tetragonal AlCoFe$_2$ (No. 123)
functional: BLYP
magnetic moment: 1.39 μ_B/atom

monoclinic Sn$_2$GeZnO$_4$ (No. 6)
functional: optB88-vdW
conduction-band effective mass: 0.57 m₀

rhombohedral Zn$_3$MgO$_4$ (11-20) (No. 160), 6.4 Å film
functional: DFT-PBE
electron affinity (EA): 3.99 eV

B20 cobalt monosilicide (No. 198), Zn$_{Co}$ defect, 1 in 16
functional: DFT-PBEsol
remark: doubtful
M$_{tot}$ per cell: 0.006 μB
largest atomic spin magnetic moment: 0.001 μB

TaGe2 (P6222), (0001) surface, 13.5 Å film
functional: DFT-PBE
remark: doubtful: it includes the strain energy of another functional's geometry
specific surface energy: 1.66 J/m²

monoclinic In$_4$AsSb$_2$P (No. 6)
functional: DFT-r2SCAN
highest phonon frequency at q = 0 for the cell used in the calculation: 291.3 1/cm
ΔH$_{mix}$ relative to In$_4$AsSb$_3$ (Amm2) and In$_4$AsP$_3$ (Amm2): 32.28 meV atom⁻¹

rhombohedral HfSiC$_2$ (11-20) (No. 160), 8.2 Å film
functional: DFT-PBE
remark: doubtful: it includes the strain energy of another functional's geometry
specific surface energy: 1.48 J/m²

ferroelectric LiTaO3 (R3c)
functional: LAK
V/N: 10.7 Å³/atom
experiment: volume 10.57 Å³/atom (293 K, diffraction)